crystal; functional; bulk modulus B [GPa]; expt.
ilmenite magnesium metatitanate; vdW-DF2, under hydrostatic pressure; 151; bulk modulus = 161 GPa (single crystal, high-pressure single-crystal X-ray diffraction)